{"compound": "Al1 Mo1 Ru2", "space_group": "Fm-3m", "system": "on the lattice of MoCo2Al", "method": "PBEsol", "mean density of states in a window of roughly ±0.2 eV centred on EF [states/eV per atom]": 0.656, "mean Fermi velocity ⟨vF⟩ [10⁵ m/s]": 3.271}
{"compound": "cubic perovskite BaVO3", "method": "PBE", "cell volume per atom [Å3/atom]": 12.5}
{"compound": "strontium carbide-II", "system": "-1% uniaxial strain along [001]", "method": "PBE", "total (electronic + ionic) dielectric constant": 9.4}
{"compound": "Zr3HfO8", "space_group": "C2/c", "method": "SevenNet-l3i5 (machine-learned potential)", "cell volume per atom [Å3/atom]": 11.6}
{"compound": "wurtzite magnesium telluride", "space_group": "P63mc", "system": "-1% biaxial strain in the (0001) plane", "method": "revPBE", "cell volume per atom [Å3/atom]": 35.2, "expt.": "unstrained MgTe (P63mc): volume = 33.00 Å³/atom (diffraction)"}
{"compound": "lead telluride", "space_group": "Cmcm", "method": "PBEsol", "energy difference ΔE vs. the rock salt (B1) structure [meV/atom]": 41.50}
{"compound": "Ca1 Cd1 Pb1", "space_group": "P-62m", "system": "+2% uniaxial strain along [1-100]", "method": "LAK", "mean density of states in a window of roughly ±0.2 eV centred on EF [states/eV per atom]": 0.142}
{"compound": "ferroelectric lithium niobate", "system": "started as Cc", "method": "PBEsol", "calculated Eg [eV]": 3.47, "expt.": "band gap = 4.0 eV (approximate value)"}
{"compound": "La1 O3 Sb1", "space_group": "P21/m", "method": "LDA", "effective mass of electrons [mₑ]": 2.46}
{"compound": "Ge2 Pd1 Ti1", "space_group": "Pmn21", "system": "+1.12% shear strain between [001] and [100]", "method": "PET-OMAD-S (machine-learned potential)", "strain-induced change in total energy [meV/atom]": 0.126, "stress in shear [GPa]": 0.252}
{"compound": "Ag1 I2 Tl1", "space_group": "I4/mcm", "system": "+1% biaxial strain in the (001) plane", "method": "SevenNet-0 (machine-learned potential)", "cell volume per atom [Å3/atom]": 36.1, "expt.": "unstrained Ag1 I2 Tl1 (I4/mcm): volume = 33.30 Å³/atom (diffraction)"}
{"compound": "ordered Mg0.5Zn0.5Te", "space_group": "R3m", "method": "PET-MAD-S 1.6 (machine-learned potential)", "C44 [GPa]": 14.27, "Poisson's ratio νH in the Hill approximation": 0.310, "polycrystalline longitudinal sound velocity [km/s]": 3.695, "polycrystalline transverse sound velocity [km/s]": 1.941, "ΘD (elastic) [K]": 205.6}